Computed values

[DFT (PBEsol)] Pb3S2Se in I4/mmm, Cl substituting for S, 1 in 10: theoretical largest spacing between adjacent energy levels near the Fermi level = 0.216 eV, theoretical gap between the highest occupied and lowest unoccupied levels = 0.000 eV
[HSE06 hybrid DFT] InSc3Al2N6 in P3m1, Pb substituting for Sc (site 2 of 3), 1 in 9: theoretical largest spacing between adjacent energy levels near the Fermi level = 1.254 eV, theoretical gap between the highest occupied and lowest unoccupied levels = 0.919 eV, net magnetic moment of the simulation cell (spin only) = 1 Bohr magnetons, highest spin moment of any atom = 0.221 Bohr magnetons
[HSE06 hybrid DFT] BaSrTi2O6 in I4mm, N substituting for O (site 2 of 2), 16.7% N (remark: doubtful): theoretical largest spacing between adjacent energy levels near the Fermi level = 0.333 eV [experimental value: Ba0.5Sr0.5TiO3 (alloy, Pm-3m): optical gap 3.96 eV (film)]
[HSE06 hybrid DFT] beta-AlGaO3 in #12, lead replacing gallium (Pb_{Ga}), Pb doping level: 25%: theoretical largest spacing between adjacent energy levels near the Fermi level = 1.531 eV, theoretical gap between the highest occupied and lowest unoccupied levels = 0.565 eV, net magnetic moment of the simulation cell (spin only) = 0.992 Bohr magnetons, highest spin moment of any atom = 0.243 Bohr magnetons [experimental value: AlGaO3 (alloy, R-3c): band gap 6.45 eV (film, XPS energy-loss onset)]
[r2SCAN meta-GGA] Mg2SSe in R-3m, neutral Mg interstitial, 28-atom cell: theoretical largest spacing between adjacent energy levels near the Fermi level = 2.334 eV
[r²SCAN+rVV10] trigonal AlBNP in #156, lead replacing aluminum (Pb_{Al}), 1/9 substitution: theoretical largest spacing between adjacent energy levels near the Fermi level = 0.975 eV, theoretical gap between the highest occupied and lowest unoccupied levels = 0.000 eV
[DFT (PBE)] trigonal Al2GaInP4 in #156: theoretical largest spacing between adjacent energy levels near the Fermi level = 1.215 eV, theoretical gap between the highest occupied and lowest unoccupied levels = 1.215 eV
[DFT (PBEsol)] rhombohedral AlSc4N5 in #166, cadmium replacing aluminum (Cd_{Al}), 1/4 substitution: theoretical largest spacing between adjacent energy levels near the Fermi level = 0.238 eV, theoretical gap between the highest occupied and lowest unoccupied levels = 0.000 eV
[DFT (PBEsol)] monoclinic PbAg4SrO4 in #5, chlorine replacing oxygen (Cl_{O}) (3-fold site), 1/12 substitution: theoretical largest spacing between adjacent energy levels near the Fermi level = 1.432 eV, theoretical gap between the highest occupied and lowest unoccupied levels = 0.000 eV
[DFT (PBE)] Bi2O2S in I4/mmm, neutral S-on-Bi antisite, 25-atom cell: theoretical largest spacing between adjacent energy levels near the Fermi level = 0.875 eV, theoretical gap between the highest occupied and lowest unoccupied levels = 0.000 eV
[r2SCAN meta-GGA] monoclinic potassium lutetium sulfide in #12, hafnium replacing lutetium (Hf_{Lu}), doped with 25% hafnium and biaxially strained by -1.5% in the (10-10) plane: theoretical largest spacing between adjacent energy levels near the Fermi level = 2.255 eV, theoretical gap between the highest occupied and lowest unoccupied levels = 0.000 eV [experimental value: KLuS2 (R-3m): optical gap 4.03 eV (at room temperature, by photoluminescence excitation, on Eu-doped single-crystalline platelets)]
[DFT (PBEsol)] Sn3SSe5, neutral Se vacancy (site 1 of 5) in a sheet, 27-atom cell: theoretical largest spacing between adjacent energy levels near the Fermi level = 0.423 eV, theoretical gap between the highest occupied and lowest unoccupied levels = 0.423 eV
[PBE0] Li4Co3OF8 in Cm, neutral Li vacancy (site 4 of 4), 48-atom cell: theoretical largest spacing between adjacent energy levels near the Fermi level = 1.877 eV, theoretical gap between the highest occupied and lowest unoccupied levels = 1.655 eV, highest spin moment of any atom = 2.780 Bohr magnetons
[r2SCAN meta-GGA] Ga2AlP2As in P3m1, Si substituting for Al, 1 in 4: theoretical largest spacing between adjacent energy levels near the Fermi level = 1.526 eV, theoretical gap between the highest occupied and lowest unoccupied levels = 0.000 eV
[WC] rhombohedral FeLaSr2O6 in #148, barium replacing strontium (Ba_{Sr}), 1/6 substitution: theoretical largest spacing between adjacent energy levels near the Fermi level = 0.645 eV, theoretical gap between the highest occupied and lowest unoccupied levels = 0.645 eV
[LAK] TiGeO4 in P-421m, neutral O interstitial, 24-atom cell: theoretical largest spacing between adjacent energy levels near the Fermi level = 2.622 eV, theoretical gap between the highest occupied and lowest unoccupied levels = 2.622 eV
[DFT (PBE)] trigonal GeSi5C6 in #156, neutral hydrogen interstitial defect (H_{i}), 48-atom supercell: theoretical largest spacing between adjacent energy levels near the Fermi level = 1.185 eV, theoretical gap between the highest occupied and lowest unoccupied levels = 0.000 eV
[DFT-LDA] MoN2 in P63/mmc, Nb substituting for Mo, 1 in 8: theoretical largest spacing between adjacent energy levels near the Fermi level = 0.830 eV, theoretical gap between the highest occupied and lowest unoccupied levels = 0.000 eV
[DFT (PBEsol)] Bi2Sb2SeSTe4, lead replacing antimony (Pb_{Sb}) (site 2 of 2) in a sheet, 1/4 substitution: theoretical largest spacing between adjacent energy levels near the Fermi level = 0.702 eV, theoretical gap between the highest occupied and lowest unoccupied levels = 0.000 eV
[DFT (PBEsol)] trigonal ZnCdS2 in #156, arsenic replacing sulfur (As_{S}) (site 1 of 6), As doping level: 5.56% (remark: doubtful: the moment doesn't fit the electron count, so bands are partly filled on this k-mesh): theoretical largest spacing between adjacent energy levels near the Fermi level = 0.914 eV, theoretical gap between the highest occupied and lowest unoccupied levels = 0.000 eV
[HSE06 hybrid DFT] tetragonal Ti2PbBaO6 in #99: theoretical largest spacing between adjacent energy levels near the Fermi level = 2.765 eV, theoretical gap between the highest occupied and lowest unoccupied levels = 2.765 eV
[HSE06@PBE] orthorhombic antimony sulphoiodide in #62, bismuth replacing antimony (Bi_{Sb}), 1/8 substitution: theoretical largest spacing between adjacent energy levels near the Fermi level = 2.238 eV, theoretical gap between the highest occupied and lowest unoccupied levels = 2.238 eV [experimental value: undoped SbSI (paraelectric orthorhombic Pnma): band gap 1.89 eV (single crystal, 300 K, optical absorption spectroscopy)]
[DFT (PBE)] monoclinic SnSiO4 in #3: theoretical largest spacing between adjacent energy levels near the Fermi level = 2.840 eV, theoretical gap between the highest occupied and lowest unoccupied levels = 2.840 eV
[r2SCAN meta-GGA] orthorhombic magnesium metavanadate in #38: theoretical largest spacing between adjacent energy levels near the Fermi level = 2.364 eV, theoretical gap between the highest occupied and lowest unoccupied levels = 2.364 eV
[DFT-LDA] tetragonal PbSi4C5 in #82: theoretical largest spacing between adjacent energy levels near the Fermi level = 1.865 eV, theoretical gap between the highest occupied and lowest unoccupied levels = 1.865 eV
[HSE06@PBE] corundum-type diindium trisulfide, oxygen replacing sulfur (O_{S}), 1/18 substitution (remark: doubtful): theoretical largest spacing between adjacent energy levels near the Fermi level = 0.997 eV, theoretical gap between the highest occupied and lowest unoccupied levels = 0.997 eV [experimental value: undoped In2S3 (I41/amd): band gap 2.1 eV]
[DFT-LDA] layered hexagonal AlN in P63/mmc: theoretical largest spacing between adjacent energy levels near the Fermi level = 3.247 eV, theoretical gap between the highest occupied and lowest unoccupied levels = 3.247 eV [experimental value: AlN (phase not stated): band gap 6.2 eV (extrapolated to 0 K, Varshni fit)]
[HSE06 hybrid DFT] orthorhombic TiPN3 in #38: theoretical largest spacing between adjacent energy levels near the Fermi level = 1.693 eV, theoretical gap between the highest occupied and lowest unoccupied levels = 1.693 eV
[DFT-LDA] Cs5RbCl6 in P-3m1: theoretical largest spacing between adjacent energy levels near the Fermi level = 4.614 eV, theoretical gap between the highest occupied and lowest unoccupied levels = 4.614 eV
[DFT (PBE)] monoclinic GeSi2N4 in #11, oxygen replacing nitrogen (O_{N}) (site 1 of 4), 1/16 substitution: theoretical largest spacing between adjacent energy levels near the Fermi level = 2.433 eV, theoretical gap between the highest occupied and lowest unoccupied levels = 0.000 eV
[HSE06 hybrid DFT] orthorhombic Cd8S7Se in #65, phosphorus replacing sulfur (P_{S}) (site 2 of 3), P doping level: 7.14%: theoretical largest spacing between adjacent energy levels near the Fermi level = 0.543 eV, theoretical gap between the highest occupied and lowest unoccupied levels = 0.000 eV
[DFT (PBEsol)] monoclinic Al3Ga2P4As in #8, zinc replacing aluminum (Zn_{Al}) (site 2 of 3), 1/9 substitution: theoretical largest spacing between adjacent energy levels near the Fermi level = 1.282 eV, theoretical gap between the highest occupied and lowest unoccupied levels = 0.000 eV